[r2SCAN] trigonal In3PAs2 (P3m1): V/N = 27.5 Å³/atom
[PBE+D3(BJ)] orthorhombic SrH4O3 (Pmc2_1): V/N = 9.3 Å³/atom
[vdW-DF-cx] trigonal InGa3Te2Se2 (P3m1), under biaxial strain of -0.8% in the (0001) plane: V/N = 28.6 Å³/atom
[PBE+D3(BJ)] wurtzite BP (P63mc): V/N = 11.4 Å³/atom; vs observed: BP (F-43m): volume = 11.68 Å³/atom (diffraction)
[PET-OMat-S (machine-learned potential)] orthorhombic GaTaO4 (gallium tantalate) (Cmc2_1), under biaxial strain of -2% in the (010) plane: V/N = 12.7 Å³/atom
[LDA] monoclinic MoGeSi (Cm): V/N = 13.9 Å³/atom
[PBE] rhombohedral MgZnO2 (R3m): V/N = 12.5 Å³/atom
[LDA] hexagonal RuWCN (P6_3mc): V/N = 10.1 Å³/atom
[PBE+D3(BJ)] monoclinic Zr2TiSSe5 (Cm), uniaxial [010] strain of +1%: V/N = 22.8 Å³/atom
[r2SCAN] delta-titanium nitride: V/N = 9.5 Å³/atom; vs observed: volume = 9.51 Å³/atom (diffraction)
[MACE-MPA-0 (machine-learned potential)] tetragonal Pb2ZrHfO6 (P4/mmm): V/N = 14.6 Å³/atom
[MACE-MPA-0+D3(BJ) (machine-learned potential)] tetragonal Pb2HfTiO6 (P4mm), uniaxial [001] strain of +0.5%: V/N = 13.6 Å³/atom
[MACE-MPA-0+D3(BJ) (machine-learned potential)] trigonal Cd3HgS4 (P3m1), uniaxial [11-20] strain of -2%: V/N = 25.4 Å³/atom
[MACE-MPA-0 (machine-learned potential)] rhombohedral ZrTi4N5 (R-3m), under biaxial strain of +1.6% in the (0001) plane: V/N = 10.3 Å³/atom
[PBE] trigonal InAl3N4 (P3m1), under biaxial strain of -1.5% in the (0001) plane: V/N = 11.7 Å³/atom
[PBE+D3(BJ)] rhombohedral ScBN2 (R3): V/N = 11.7 Å³/atom